First-principles data

B2 ScRu in Pm-3m, +1.5% biaxial strain in the (001) plane
functional: CHGNet 0.3.0 (machine-learned potential)
mean atomic volume: 16.7 Å3/atom
experimental value: unstrained ScRu (Pm-3m): volume = 16.43 Å³/atom (diffraction)